First-principles data

| formula | symmetry | system | method | result | experiment |
|---|---|---|---|---|---|
| C1 Ge1 Si6 | Amm2 | - | r2SCAN meta-GGA | unit-cell parameter a 3.667 angstrom; b-axis length 7.397 angstrom; unit cell dimension c 10.43 angstrom; volumetric mass density 2.972 g/cm^3; average nearest-neighbor distance 2.147 angstrom | - |
| Ni3 Ti2 | Cmcm | +1% uniaxial strain along [100] | r2SCAN meta-GGA | largest Ni–ligand distance in the first coordination shell 2.825 angstrom; mean transverse normal strain -0.289 % | - |
| C<sub>7</sub>H<sub>10</sub>O<sub>5</sub> | P2<sub>1</sub> | at 0.5 GPa | rVV10 | cell volume per atom 8.4 Å3/atom | C7H10O5 (P21) at ambient pressure: volume 9.03 Å³/atom (100 K, diffraction) |
| B1 In1 P1 Sb1 | P3m1 | - | SevenNet-0 (machine-learned potential) | elastic stiffness coefficient c<sub>44</sub> 12.15 GPa; Hill-averaged Poisson ratio 0.348; empirically estimated Vickers hardness 3.081 GPa; speed of sound (longitudinal, polycrystalline) 4.091 km s⁻¹; polycrystalline shear wave velocity 1.973 km s⁻¹; Debye temperature derived from elastic moduli 235.5 K | - |
| Rb1 Se2 Ti1 | C2/c | - | LAK | net magnetic moment μ 0.25 μB per atom | - |
| Na2Li2TiS2O2 | C2/m | - | MACE-MPA-0 (machine-learned potential) | lowest optical-branch frequency at the BZ center (negative for an imaginary mode) -280.6 cm⁻¹ | - |
| Cr1 S4 Zn2 | Aem2 | - | rev-vdW-DF2 | net magnetic moment μ 0.29 μB per atom | - |
| S2 Tl2 Zn1 | Ibam | - | r2SCAN0 | theoretical E<sub>g</sub> 2.62 eV | - |